DFT results

r2SCAN+D3(BJ) predicts that ZrSnPt2S2Se6 (Pm, no. 6) ((1,1) superlattice) has a volume of 23.0 Å³/atom.

Measurements on Nb3Rh (Pm-3n) find a volume of 16.73 Å³/atom (diffraction). r2SCAN predicts that A15 Nb3Rh has a volume of 17.1 Å³/atom.

PET-OMAD-S+D3(BJ) (machine-learned potential) predicts that MgPbP2 (I-42d, no. 122) has a volume of 25.4 Å³/atom.

PBEsol gives PdAuIn3 (P2/c, no. 13) ((2,2) superlattice) a volume of 20.8 Å³/atom.

SevenNet-0 (machine-learned potential) gives Nb6TlIn (Pm-3, no. 200) ((1,1) superlattice) a volume of 19.1 Å³/atom.

HSE06 predicts that Ca2MoSeO8 (I-4, no. 82) ((1,1) superlattice) has a volume of 12.8 Å³/atom.

rVV10 gives ordered Ta0.5Nb0.5S2 (R3m, no. 160) ((2,2) superlattice) a volume of 19.8 Å³/atom.

r2SCAN gives Ba2Au2GaSn (Pmc2_1, no. 26) ((1,1) superlattice) a volume of 28.3 Å³/atom.

MACE-MPA-0 (machine-learned potential) predicts that MnCo2Ge (Fm-3m) has a volume of 11.8 Å³/atom.

SevenNet-0 (machine-learned potential) gives anti-Ruddlesden–Popper Ca4As2O (I4/mmm, no. 139) a volume of 23.1 Å³/atom.

r2SCAN predicts that Nb2C (P-3m1, no. 164) has a volume of 14.1 Å³/atom.

r2SCAN predicts that Cr2CN (P-6m2, no. 187) ((1,1) superlattice) has a volume of 8.2 Å³/atom.

r2SCAN predicts that Ba2CPNIBr (Pm, no. 6) ((2,2) superlattice) has a volume of 32.7 Å³/atom.

WC predicts that ordered Zr0.5Ti0.5Te (P-6m2, no. 187) ((1,1) superlattice) has a volume of 21.9 Å³/atom.

PET-OMAD-S+D3(BJ) (machine-learned potential) gives Ag2AlGaS4 (I-4, no. 82) ((1,1) superlattice) a volume of 20.2 Å³/atom.

When VSi2 (P6422) is measured, the volume is 12.82 Å³/atom (diffraction). rMS-RPBEl gives VSi2 (I4/mmm, no. 139) a volume of 12.7 Å³/atom.

Experiment gives TiIr (P4/mmm) a volume of 14.74 Å³/atom (diffraction). SevenNet-l3i5 (machine-learned potential) gives L10 TiIr a volume of 15.1 Å³/atom.

PBEsol predicts that SrSnN2 (I-42d, no. 122) has a volume of 16.8 Å³/atom.

HSE06 predicts that ordered PbSe0.5S0.5 (P4/mmm, no. 123) ((1,1) superlattice) has a volume of 28.0 Å³/atom.

r2SCAN gives TiSeS (P-4m2, no. 115) ((2,2) superlattice) a volume of 21.1 Å³/atom.

PET-MAD-S 1.6 (machine-learned potential) predicts that Ru2SiGe (Fm-3m) (1 + 1 superlattice) has a volume of 13.0 Å³/atom.

PBEsol gives Sr2RuNbO6 (Fm-3m, no. 225) a volume of 12.4 Å³/atom.

PET-MAD-S 1.6 (machine-learned potential) gives Rb2Sn2AsBi (P3m1, no. 156) a volume of 37.2 Å³/atom.

In the lab, CuAl (C2/m) shows a volume of 14.03 Å³/atom (diffraction). r2SCAN predicts that CuAl (Pm-3m, no. 221) has a volume of 12.9 Å³/atom.

HSE06 gives ordered Mg0.5Cd0.5At2 (P222_1, no. 17) ((4,4) superlattice) a volume of 48.6 Å³/atom.

r2SCAN gives Mn2FeGa (P4/mmm) (remark: doubtful: it relaxed to a cell whose proportions differ from the given one's by over 8%) a volume of 13.4 Å³/atom.

HSE12 gives Sc3Sb2Te (P-3m1, no. 164) a volume of 25.2 Å³/atom.

r2SCAN gives Ti4Mn3Rh (P4/mmm, no. 123) a volume of 13.4 Å³/atom.

r2SCAN predicts that Zr2Ti2IrCu (Pmm2, no. 25) ((2,2) superlattice) has a volume of 17.4 Å³/atom.

PBEsol predicts that Ti2W2C3 (C2/m) has a volume of 11.1 Å³/atom.

PET-MAD-S 1.6 (machine-learned potential) predicts that Sr2AlInBi4 (P4/mmm) (1 + 1 superlattice) has a volume of 30.3 Å³/atom.

r2SCAN gives Zr2WSiGe (P2/m, no. 10) ((4,4) superlattice) a volume of 17.4 Å³/atom.